DFT results

- ordered Sn$_{0.5}$Ge$_{0.5}$O$_{2}$ in I4$_{1}$md: SevenNet-0 (machine-learned potential) ΔH$_{f}$ -1.63 eV per atom
- As1 Fe1 S1 Y1 in P4/nmm, FM state: DFT-PBE ΔH$_{f}$ -0.91 eV per atom
- Co2FeAl in Fm-3m: SevenNet-l3i5 (machine-learned potential) ΔH$_{f}$ -0.41 eV per atom [measured: Co2FeAl (alloy, Pm-3m): formation enthalpy -90 kJ/mol (298 K, high-temperature direct synthesis calorimetry)]
- ordered HgS$_{0.875}$Se$_{0.125}$ in P3m1: DFT-PBE (remark: doubtful: it includes the strain energy of another functional's geometry) ΔH$_{f}$ -0.12 eV per atom
- S1 Sn3 Te2 in P$\bar{3}$m1: SevenNet-l3i5 (machine-learned potential) ΔH$_{f}$ -0.32 eV per atom
- LiSrAlF6 in P312: DFT-PBEsol ΔH$_{f}$ -3.61 eV per atom
- Ag2 Mg3 Te4 in P$\bar{4}$3m: DFT-PBEsol ΔH$_{f}$ -0.53 eV per atom
- LaNbO4 in P-4m2: DFT-PBE ΔH$_{f}$ -2.79 eV per atom
- Na1 O3 P1 in R$\bar{3}$c: MACE-MPA-0+D3(BJ) (machine-learned potential) ΔH$_{f}$ -1.90 eV per atom [measured: Na1 O3 P1 (phase not stated): formation enthalpy -1207 kJ/mol, or -2.502 eV/atom (298.15 K)]
- Ga1 La2 Ni1 Sb4 in P$\bar{4}$m2: AM05 (remark: doubtful: it includes the strain energy of another functional's geometry) ΔH$_{f}$ -0.68 eV per atom
- CaC2 in P-1, started as P-1 (form 2): DFT-r2SCAN (remark: doubtful: it includes the strain energy of another functional's geometry) ΔH$_{f}$ -0.20 eV per atom [measured: CaC2 (C11, I4/mmm): formation enthalpy -59.8 kJ/mol (298 K)]
- TaSi5C2Ge4 in Pm: LAK (remark: doubtful: it includes the strain energy of another functional's geometry) ΔH$_{f}$ 0.37 eV per atom
- WMoSe2Te2 in P3m1: DFT-PBE (remark: doubtful: it includes the strain energy of another functional's geometry) ΔH$_{f}$ -0.32 eV per atom
- Al2 In4 N3 P3 in Cm: DFT-r2SCAN (remark: doubtful: it includes the strain energy of another functional's geometry) ΔH$_{f}$ -0.32 eV per atom
- Cl1 S1 Zn1 in P2$_{1}$/m: PBE+D3(BJ) ΔH$_{f}$ -0.76 eV per atom
- ordered GaP$_{0.25}$Sb$_{0.75}$ in Amm2: PET-OMAD-S (machine-learned potential) ΔH$_{f}$ -0.15 eV per atom
- C2 Hf1 V1 W1 in R3m: PET-OMAD-S (machine-learned potential) ΔH$_{f}$ -0.47 eV per atom
- As1 Pb1 Zn2 in Pm: MACE-MPA-0 (machine-learned potential) (remark: doubtful) ΔH$_{f}$ 0.11 eV per atom
- B4 Mn3 V3 in Amm2: DFT-PBE ΔH$_{f}$ -0.61 eV per atom
- C1 Ge1 Pb2 in R3m: DFT-r2SCAN (remark: doubtful: it includes the strain energy of another functional's geometry) ΔH$_{f}$ 0.98 eV per atom
- 1T-PtSe$_{2}$: MACE-MPA-0 (machine-learned potential) (remark: doubtful: it includes the strain energy of another functional's geometry) ΔH$_{f}$ -0.35 eV per atom
- Cu3NF3 in Pm-3m: PET-MAD-S 1.6 (machine-learned potential) ΔH$_{f}$ -0.84 eV per atom
- P2 Pd2 Sr1 Zr1 in R3m: PET-OMat-S (machine-learned potential) ΔH$_{f}$ -0.78 eV per atom
- Sc2 Se7 Ti2 in C2/m: revTPSS (remark: doubtful: it includes the strain energy of another functional's geometry) ΔH$_{f}$ -1.22 eV per atom
- Ag4AlGa3O8 in P-3m1: MACE-MPA-0 (machine-learned potential) ΔH$_{f}$ -1.55 eV per atom
- ordered W$_{0.125}$Mo$_{0.875}$N in Cm: DFT-PBE ΔH$_{f}$ -0.41 eV per atom
- Ba1 Fe1 O5 Y2 in Immm: DFT-PBEsol ΔH$_{f}$ -2.82 eV per atom
- θ-TaN in P-6m2: DFT-PBEsol ΔH$_{f}$ -1.33 eV per atom [measured: TaN (phase not stated): formation enthalpy -252 kJ/mol (298 K)]
- HfTi3VN5 in R3m: DFT-PBEsol (remark: doubtful: it includes the strain energy of another functional's geometry) ΔH$_{f}$ -1.98 eV per atom
- In1 O6 Sr2 Ta1 in Fm$\bar{3}$m: DFT-r2SCAN (remark: doubtful: it includes the strain energy of another functional's geometry) ΔH$_{f}$ -2.97 eV per atom
- Zr3SiO8 in P4/mmm: DFT-PBE (remark: doubtful: it includes the strain energy of another functional's geometry) ΔH$_{f}$ -2.81 eV per atom
- Ga1 In2 Sb3 in C222$_{1}$: DFT-PBE ΔH$_{f}$ -0.13 eV per atom